First-principles data

| Formula | Symmetry | Case | Method | Volume [Å³/atom] | experimental value |
|---|---|---|---|---|---|
| InNiZr4 | P4/mcc | at 6 GPa | LAK | 20.8 | - |
| Bi3PtNi | P21/m | - | r2SCAN meta-GGA | 23.5 | - |
| C6H6N2O2 | Pna21 | at 4 GPa | rVV10 | 7.9 | C6H6N2O2 (Pna21) at ambient pressure: volume = 9.22 Å³/atom (100 K, diffraction) |
| Pt3Ni7 | Amm2 | - | DFT (PBEsol) | 11.9 | - |
| Mn3B4 | Immm | at 8 GPa | DFT (PBEsol) | 7.5 | Mn3B4 (Immm) at ambient pressure: volume = 8.24 Å³/atom (diffraction) |
| Cd2Zn2SeTe3 | P-4m2 | - | MACE-MPA-0 (machine-learned potential) | 31.4 | - |
| Ni3In | P63/mmc | no spin | DFT (PBEsol) | 12.5 | - |
| Mg2Ge3ZnS6 | P2/m | - | r2SCAN meta-GGA | 18.3 | - |
| NiTi3S6 | R-3 | - | DFT (PBEsol) | 16.0 | volume = 16.95 Å³/atom (diffraction) |
| BaHfSe3 | P63/mmc | - | optPBE-vdW | 28.9 | - |
| Al3Cu3Ir2 | P3m1 | - | DFT-LDA | 13.8 | - |
| Mg5CdTe6 | P3m1 | - | r2SCAN meta-GGA | 34.0 | - |